Computed values

rSCAN predicts that Cs4HfPbCl12 (space group R-3m) (remark: doubtful: it includes the strain energy of another functional's geometry) has a formation enthalpy of -1.96 eV atom⁻¹.
GGA-PBE gives hexagonal MoReTe4 (space group P-6m2) (P = 3 GPa) a near-Fermi-level density of states (DOS, window half-width ≈ 0.2 eV) of 0.586 states/eV per atom and a spin polarization near E_F of 22.71 %.
GGA-PBE gives YTaO4 (space group P21/c) a formation enthalpy of -3.27 eV atom⁻¹. In the lab, YTaO4 (M' monoclinic, P2/c) shows a formation enthalpy of -2067 kJ/mol (powder, 298 K, oxide melt solution calorimetry with literature oxide enthalpies).
PBE+U gives orthorhombic ordered Rb0.5K0.5FeF4 (space group Pmmn) an a-axis length of 7.765 Å, a unit cell dimension b of 7.767 Å and a cell length c of 6.201 Å.
LAK gives cubic CdAl2O4 (space group Fd-3m) (constrained to the CdGa2O4 lattice) a CBM effective mass of 0.31 m0.
r2SCAN+rVV10 gives 1T-TiSe2 (-1.6% biaxial strain parallel to (0001)) (remark: without LO-TO splitting) a highest phonon wavenumber at q = 0 (without LO–TO splitting) of 316 cm^-1.
GGA-PBEsol predicts that rhombohedral Cu2Co3Ni3 (space group R-3m) (remark: doubtful: it includes the strain energy of another functional's geometry) has a formation enthalpy of 0.18 eV atom⁻¹.
DFT-LDA predicts that trigonal GeBi4Te7 (space group P-3m1) has a directionally averaged hole effective mass (harmonic mean) of 0.080 m0.